Computed values

Formula	Symmetry	Case	Method	Remark	Result	experiment
LaCoAl2 intermetallic	Cmmm, #65	-	LDA	-	density of states within about 0.2 eV of the Fermi level 0.966 states/eV per atom	-
Fe3Mn intermetallic	Pm-3m, #221	-	LAK	doubtful	density of states within about 0.2 eV of the Fermi level 1.569 states/eV per atom; mean Fermi velocity 2.809 10⁵ m/s	-
ordered In0.5Ga0.5As	R-3m, #166	fixed InGaSb2 cell	LAK	-	density of states within about 0.2 eV of the Fermi level 0.681 states/eV per atom	-
MgLa2BiO6 (magnesium lanthanum bismuth oxide)	R-3, #148	-	r²SCAN	-	density of states within about 0.2 eV of the Fermi level 0.434 states/eV per atom	-
bcc Nb	-	P = 10 GPa	PBE	-	density of states within about 0.2 eV of the Fermi level 1.463 states/eV per atom; mean Fermi velocity 5.792 10⁵ m/s	-
ordered EuGa0.5Al1.5	R-3m, #166	-	PBEsol	doubtful	density of states within about 0.2 eV of the Fermi level 1.191 states/eV per atom; spin polarisation near the Fermi level 64.33 %	-
Cr3MoN2	Imm2	-	PBE	-	density of states within about 0.2 eV of the Fermi level 0.771 states/eV per atom	-
CoRuSi2 (cobalt ruthenium silicide)	P4mm, #99	-	PBE	-	density of states within about 0.2 eV of the Fermi level 0.625 states/eV per atom; mean Fermi velocity 2.668 10⁵ m/s	-
ZrWN (zirconium tungsten nitride)	Cm, #8	fixed TiWN cell	LDA	-	density of states within about 0.2 eV of the Fermi level 0.301 states/eV per atom	-
δ2-MoN	-	+0.5% (0001) biaxial strain	PBEsol	-	density of states within about 0.2 eV of the Fermi level 0.457 states/eV per atom; mean Fermi velocity 7.043 10⁵ m/s; energy relative to the unstrained cell 0.968 meV/atom; mean in-plane stress, positive in tension 3.353 GPa	-
fcc Al	-	-	PBEsol	-	density of states within about 0.2 eV of the Fermi level 0.410 states/eV per atom; mean Fermi velocity 14.39 10⁵ m/s; shear modulus (Hill average) 28.73 GPa; Young's modulus (Hill average) 77.03 GPa; elastic constant C11 111.3 GPa; elastic constant C12 65.06 GPa	shear modulus 27 GPa (99.5% pure), Young's modulus 69 GPa (wire), C11 107 GPa (fcc, single crystal), C12 60.41 GPa (single crystal, 300 K)
PtSi	P63mc	-	rVV10	-	density of states within about 0.2 eV of the Fermi level 0.354 states/eV per atom; mean Fermi velocity 8.742 10⁵ m/s; energy relative to the Pnma structure 175.2 meV/atom	-